Calculated properties

kotulskite (PdTe), (11-20) surface, slab thickness = 8.4 Å | LDA | WF: 5.12 eV
NbW2S3Se3 (No. 8), sheet, 1-layer-thick film | r2SCAN+D3(BJ)-ATM | WF: 5.63 eV
Zr3C2 (No. 167), (0001) surface, slab thickness = 10.7 Å | r²SCAN | WF: 4.44 eV
TaNbCN (No. 156), (11-20) surface, slab thickness = 9.0 Å | LDA | WF: 3.97 eV
Mn2NiZn (No. 123), (110) surface, slab thickness = 4.1 Å | GGA-PBEsol | WF: 4.58 eV
Hf2Si (No. 140), (101) surface, slab thickness = 6.0 Å | LDA | WF: 3.69 eV
InGaSe2, Pb incorporated on the In sublattice (PbIn) in a sheet, 1/9 substitution | GGA-PBEsol (remark: doubtful) | WF: 4.76 eV
Pt2GeSi, (010) film, around 12 Å in thickness, indices relative to the ordered structure's axes, outermost Ge exchanged for Pb | GGA-PBEsol | WF: 4.18 eV
PbSiGe2 (No. 160), (11-20) surface, slab thickness = 6.3 Å | GGA-PBE | WF: 4.64 eV
MoS2, Bi substituting for Mo in a sheet, 1 in 12 | GGA-PBE | WF: 5.66 eV
HfOs (No. 221), (110) surface, slab thickness = 11.4 Å | GGA-PBEsol | WF: 4.61 eV
Fe3Ni2, (001) film, ~13 Å thick ({100} of the parent tetragonal lattice) | GGA-PBEsol | WF: 4.56 eV
FeNiB2 (Pmn21), (010) surface, 10.1 Å film | GGA-PBE (remark: doubtful) | WF: 4.05 eV
WSiGe (No. 59), (010) surface, slab thickness = 16.1 Å | GGA-PBEsol | WF: 4.54 eV
HfZrN2 (No. 187), (11-20) surface, slab thickness = 9.4 Å | revPBE | WF: 3.12 eV
CaSb2, (010) film, approximately 9 Å thick, with Mg on the outermost Ca sites | GGA-PBE | WF: 4.19 eV
Hf3ZrCN (No. 38), (010) surface, slab thickness = 15.1 Å | GGA-PBE | WF: 2.77 eV
TiSe (No. 62), (100) surface, slab thickness = 9.6 Å | GGA-PBE | WF: 4.54 eV
Mg2SnSiN4 (No. 82), (100) surface, slab thickness = 7.1 Å | PW91 | WF: 5.19 eV
CoCuAl2, (110) film, with a thickness of about 10 Å | GGA-PBEsol | WF: 4.80 eV
TiCrC2 (No. 166), (10-10) surface, slab thickness = 4.3 Å | GGA-PBEsol (remark: doubtful) | WF: 4.06 eV
Heusler LiAg2Sn (Fm-3m), (110) surface, 4.6 Å film | GGA-PBE | WF: 3.90 eV
NbSe2 (No. 194), sheet, 4 ML | r²SCAN | WF: 5.74 eV [measured: NbSe2 (P63/mmc): work function 5.9 eV]
SrNi2Ge2 (No. 139), (100) surface, slab thickness = 4.2 Å | GGA-PBEsol | WF: 3.71 eV